Calculated properties

When CsCrTe2O8 in P-3 is calculated with r²SCAN, the calculated minimum vertical gap between the valence and conduction bands is 1.83 eV and the calculated band gap with SOC is 1.69 eV. When TaO2 in I41/a is calculated with HSE, the calculated minimum vertical gap between the valence and conduction bands is 1.41 eV, the calculated band gap with SOC is 1.07 eV and the calculated lowest direct energy gap with spin–orbit effects is 1.35 eV. In experiments on TaO2 (P42/mnm), the band gap is 0.3 eV (film, spectroscopic ellipsometry). When Cs4Hg3F10 in I4/mmm is calculated with HSE, the calculated minimum vertical gap between the valence and conduction bands is 4.49 eV, the calculated band gap with SOC is 2.69 eV and the calculated lowest direct energy gap with spin–orbit effects is 4.37 eV. We ran HSE on CsLi2LaI6 in R-3 and found that its calculated minimum vertical gap between the valence and conduction bands is 4.57 eV, its calculated band gap with SOC is 3.97 eV and its calculated lowest direct energy gap with spin–orbit effects is 4.20 eV. We ran GW (G₀W₀@r²SCAN) on Ca(NH2)2 in P21/c and found that its calculated minimum vertical gap between the valence and conduction bands is 5.80 eV, its Z(VBM) is 0.79 and its quasi-particle pole strength at the conduction band bottom is 0.85. When Er2S3 in P21/m is calculated with HSE (remark: 4f levels left out), the calculated minimum vertical gap between the valence and conduction bands is 1.96 eV. Measurements on Er2S3 (monoclinic, P21/m) find a band gap of 2.58 eV (single crystal). We ran HSE on CaBeOsO5 in C2/c and found that its calculated minimum vertical gap between the valence and conduction bands is 1.09 eV. When BaSi(PO4)2 in R-3m is calculated with HSE, the calculated minimum vertical gap between the valence and conduction bands is 6.50 eV and the calculated band gap with SOC is 6.49 eV. When SrMnSn2Br8 in P2/m is calculated with r²SCAN+U+rVV10, the calculated minimum vertical gap between the valence and conduction bands is 2.75 eV and the calculated band gap with SOC is 2.65 eV. When SrBi2Se4 in Cmcm is calculated with HSE, the calculated minimum vertical gap between the valence and conduction bands is 1.19 eV, the calculated band gap with SOC is 0.34 eV and the calculated lowest direct energy gap with spin–orbit effects is 0.34 eV. We ran HSE on C5H5BrN2 in P21/c and found that its calculated minimum vertical gap between the valence and conduction bands is 4.16 eV and its calculated band gap with SOC is 4.14 eV. When Ca5Nb4O15 in P-3m1 is calculated with HSE, the calculated minimum vertical gap between the valence and conduction bands is 4.12 eV and the calculated band gap with SOC is 4.01 eV.